First-principles data

With PBEsol+D3(BJ), we obtain for 2H-aluminum nitride a volume of 10 Å³ per atom. Experimentally, it has a volume of 10.43 Å³/atom (diffraction).

With PET-OMat-S (machine-learned potential), we obtain for ZrTi7N4 (Cm) (+2% biaxial strain in the (001) plane) a volume of 13 Å³ per atom.